crystal  space group  case  lab value  method  theoretical bandgap [eV]
monoclinic benzene (C6H6)  P21/c  at 3 GPa  -  DSH  6.38
O6Pb2ScTa  I4/m, No. 87  at 6 GPa  -  DFT-HSE06  3.36
Ga5Al3AsSb7  Pmm2  -  -  AM05  0.28
spinel CuInS4Sn  Imma, No. 74  -  CuInS4Sn (alloy, Fd-3m): band gap 1.52 eV (UV-vis-NIR spectroscopy)  DFT-HSE06  1.34
BrHgI  Cmc21, No. 36  at 4 GPa  BrHgI (alloy, Cmc21) at ambient pressure: band gap 2.7 eV (approximate absorption edge from UV-vis diffuse reflectance)  HSE06+D3  2.03
octafluoronaphthalene (C10F8)  -  at 1.5 GPa  -  DFT (LDA)  2.90
Pd2S6Sn  C2/m, No. 12  on the lattice of Pd2GeS6  -  HSE06+D3(BJ)  1.17
ordered HgS0.25Se0.5Te0.25  Pmm2, No. 25  at 2 GPa  -  mBJ  0.00
P2SiZn  Aem2, No. 39  on the lattice of ZnGeP2  unstrained P2SiZn (chalcopyrite, I-42d): band gap 2.07 eV (pseudodirect)  DFT-PBEsol  0.23
HgNa2SSe3Si  Cm, No. 8  on the lattice of Ag2HgSiSSe3  -  DFT (LDA)  0.68
Ag3CuHg2S8Si2  P1, No. 1  at 1 GPa  -  M06-HF  7.03
C14H8Se2  P21/c, No. 14  -1% biaxial strain in the (100) plane  -  evGW@r²SCAN  4.52
F2O9Pb2Ti4  C2/m, No. 12  +2% biaxial strain in the (010) plane, other dimensions held  unstrained F2O9Pb2Ti4 (C2/m): optical gap 3.0 eV (at an unstated temperature, by diffuse reflectance spectroscopy)  DFT-PBEsol  2.31
BiO3V  Pm-3m, No. 221  on the lattice of AlBiO3  -  LDA (VWN)  0.00
ordered Ti0.8Zr0.2S2  P-3m1, No. 164  on the lattice of Ti4ZrSe10  -  HSE06+D3(BJ)  1.23
Al2NbTa2W3  Pm, No. 6  -  -  HSE12s  0.00